Computed values

Q: What does r2SCAN+rVV10 give for zinc-blende InSb [F-43m]?
A: The V/N is 34.7 Å^3/atom.
As measured, it has a volume of 33.98 Å³/atom (diffraction).

Task: estimate the r2SCAN+rVV10 result for Sr4SeS3 [C2/m].
Answer: V/N 28.0 Å^3/atom

Task: estimate the HSE06 result for AgCd2InS4 [Pmn21].
Answer: V/N 25.2 Å^3/atom

Task: estimate the r2SCAN+D4 result for TaSe5 [Cmcm].
Answer: V/N 25.1 Å^3/atom

Task: estimate the r²SCAN result for O16 Sn1 Zr7 [#1].
Answer: V/N 11.4 Å^3/atom

Q: What does r2SCAN+rVV10 give for olivine-type CaMgGeO$_4$?
A: The V/N is 12.7 Å^3/atom.

Q: What does r²SCAN give for Li2MnSi4O10 [P-1]?
A: The V/N is 11.8 Å^3/atom.

Task: estimate the r²SCAN result for Ru1 Th3 [#63].
Answer: V/N 27.7 Å^3/atom